* LaThS3 in R3c, No. 161: r²SCAN+rVV10 maximum magnetic moment on an individual atom 0.15 μ_B, modulus of the electron spin polarization P(E_F) 47 %
* BeSiO3 in Aem2, No. 39: r²SCAN0 volume per atom 10 A^3/atom
* EuTaO4 in C2/c: r²SCAN+rVV10 (remark: the magnetic order is undecided) maximum magnetic moment on an individual atom 5.94 μ_B, magnetic polarization J 0.93 T, ferromagnetic stabilization energy relative to the lowest competing magnetic order 0.0 meV per magnetic atom
* YMn4Au3 in P4/mmm, No. 123: r2SCAN theoretical density 10.64 g/cm³, energy above the convex hull of competing phases 55 meV per atom, cohesive energy 3.86 eV atom⁻¹, density of states at the Fermi level 0.38 per eV per atom
* CdAl2GeN4 in Cmc2_1, No. 36: r2SCAN theoretical density 5.23 g/cm³, energy above the convex hull of competing phases 79 meV per atom, cohesive energy 4.70 eV atom⁻¹
* CsAgBr3 in C2/m: r2SCAN magnetization M 0.0 μ_B/atom
* PdP2 in C2/c: HSE06 calculated min. direct gap 0.77 eV
* Si2B2ON4 in C2: r2SCAN theoretical density 2.32 g/cm³, energy above the convex hull of competing phases 71 meV per atom, cohesive energy 6.42 eV atom⁻¹
* K2CuNiF6 in I4/mmm, No. 139: HSE06 calculated bandgap 3.1 eV
* NaLaFe4P4 in P4/mmm, No. 123: r²SCAN+rVV10 volume per atom 16 A^3/atom
* TaWSe in P4/nmm: r²SCAN+rVV10 volume per atom 18 A^3/atom
* Ag2FeI4 in I-42m, No. 121: r²SCAN+U+rVV10 magnetization M 0.0 μ_B/atom
* CoO2 in P-62c, No. 190: r²SCAN+U formation enthalpy -0.6 eV atom⁻¹
* Mg9Cr2Sb2Se7 in I4/mmm, No. 139: r²SCAN+rVV10 maximum magnetic moment on an individual atom 3.44 μ_B, magnetic polarization J 0.00 T, modulus of the electron spin polarization P(E_F) 0.0 %, ferromagnetic stabilization energy relative to the lowest competing magnetic order -383 meV per magnetic atom
* TiCu2 in I4/mmm, No. 139: PBEsol (remark: the magnetic order is undecided) maximum magnetic moment on an individual atom 0.23 μ_B, magnetic polarization J 0.00 T, modulus of the electron spin polarization P(E_F) 0.0 %, ferromagnetic stabilization energy relative to the lowest competing magnetic order -2 meV per magnetic atom
* quaternary Heusler TiFeCoAl: PBEsol theoretical density 6.66 g/cm³
* Sr4Au7Sn9 in P-4m2, No. 115: r2SCAN formation enthalpy -0.5 eV atom⁻¹
* BaMg2CdTe4 in I-42m, No. 121: HSEsol formation enthalpy -1.1 eV atom⁻¹
* Cs4FeO3 in P-1: r²SCAN+rVV10 formation enthalpy -1.4 eV atom⁻¹
* ReCl4 in P-1: r²SCAN+rVV10 calculated bandgap 1.0 eV
* Ce2Ag8Al9 in R-3m, No. 166: PBE theoretical density 6.56 g/cm³, energy above the convex hull of competing phases -20 meV per atom, cohesive energy 3.40 eV atom⁻¹, density of states at the Fermi level 0.89 per eV per atom
* Ni3Sn4 in C2/m, No. 12: PBE magnetization M 0.0 μ_B/atom
* Lu2RhAu3In2 in P-4m2, No. 115: r2SCAN K_0 118 GPa
* LiC3O6(PF6) in R-3, No. 148: r2SCAN theoretical density 2.06 g/cm³, cohesive energy 5.03 eV atom⁻¹
* Lu2CoGaO6 in P2_1/c, No. 14: r²SCAN+U K_0 220 GPa, rigidity modulus 104 GPa, E 269 GPa
* orthorhombic perovskite ScAlO3: PBE formation enthalpy -3.2 eV atom⁻¹
* NaAlSi2O6 in P-4, No. 81: r2SCAN theoretical density 2.36 g/cm³, energy above the convex hull of competing phases 67 meV per atom, cohesive energy 6.04 eV atom⁻¹; vs measured: NaAlSi2O6 (jadeite, C2/c): density = 3.3 g/cm³ (298 K)
* CuBe3 in P6_3/mmc, No. 194: r2SCAN formation enthalpy -0.1 eV atom⁻¹
* Ta2WC2Te2 in P-3m1, No. 164: r²SCAN+rVV10 formation enthalpy -0.2 eV atom⁻¹
* SeOF2 in Ama2, No. 40: r2SCAN volume per atom 17 A^3/atom; vs measured: SeOF2 (Pca21): volume = 16.44 Å³/atom (diffraction)
* LuMg3N3 in P63/mmc: r2SCAN formation enthalpy -1.2 eV atom⁻¹
* V7O8 in C2/m, No. 12: r²SCAN+U volume per atom 10 A^3/atom